* purple plague (AuAl₂) (Fm3̄m, #225), +1.5% uniaxial deformation along [001], cell otherwise fixed: DFT-PBEsol (remark: without LO-TO splitting) highest Γ-point phonon frequency 261 cm⁻¹
* Ru₃Ag (Cmmm, #65): DFT-PBE (remark: without LO-TO splitting) highest Γ-point phonon frequency 243 cm⁻¹
* Cu₂Hg₂N (P4/mmm, #123): PET-OMat-S (machine-learned potential) (remark: without LO-TO splitting) highest Γ-point phonon frequency 546 cm⁻¹
* TaW₅CN₅ (P3m1, #156): PET-OMAD-S (machine-learned potential) (remark: without LO-TO splitting) highest Γ-point phonon frequency 735 cm⁻¹
* GaAlAs₂ (P3m1, #156): DFT-PBE (remark: without LO-TO splitting) highest Γ-point phonon frequency 345 cm⁻¹
* InAlP2 (P3m1), -2% biaxial strain in the (11-20) plane: DFT-PBEsol (remark: without LO-TO splitting) highest Γ-point phonon frequency 428 cm⁻¹
* TaTiN2 (P-6m2): MACE-MPA-0 (machine-learned potential) (remark: without LO-TO splitting) highest Γ-point phonon frequency 541 cm⁻¹
* PtNiAl2 (P4/mmm), +2.25% shear strain between [010] and [001]: optB88-vdW (remark: without LO-TO splitting) highest Γ-point phonon frequency 371 cm⁻¹
* RuNbN₂ (P4/mmm, #123): PET-MAD-S 1.6 (machine-learned potential) (remark: without LO-TO splitting) highest Γ-point phonon frequency 420 cm⁻¹
* SnPtSe4, sheet, +2.4% uniaxial strain in its plane, at right angles to a shortest lattice vector: DFT-PBE (remark: without LO-TO splitting) highest Γ-point phonon frequency 224 cm⁻¹
* antimony triiodide (SbI₃), freestanding sheet: PET-MAD-S 1.6 (machine-learned potential) (remark: without LO-TO splitting) highest Γ-point phonon frequency 173 cm⁻¹
* LaRu₃Si₂ (P6/mmm, #191), under an applied pressure of 12 GPa: DFT-PBEsol (remark: without LO-TO splitting) highest Γ-point phonon frequency 484 cm⁻¹
* Al₂PSb (R3m, #160), shear strain of +1.2% between the [11̄00] and [112̄0] directions: DFT-PBEsol (remark: without LO-TO splitting) highest Γ-point phonon frequency 418 cm⁻¹
* TaNbSi₂ (R3̄m, #166): PET-MAD-S 1.6 (machine-learned potential) (remark: without LO-TO splitting) highest Γ-point phonon frequency 394 cm⁻¹
* As₂SeTe₂ (C2/m, #12): PET-OMat-S+D3(BJ) (machine-learned potential) (remark: without LO-TO splitting) highest Γ-point phonon frequency 208 cm⁻¹
* wurtzite cadmium sulphide (P6₃mc, #186), shear strain of +2.25% between the [112̄0] and [0001] directions: DFT-r2SCAN (remark: without LO-TO splitting) highest Γ-point phonon frequency 295 cm⁻¹; vs experiment: CdS (F-43m): highest zone-centre phonon 246 cm⁻¹ (film, 4.1 nm, 100 K, in situ resonant Raman)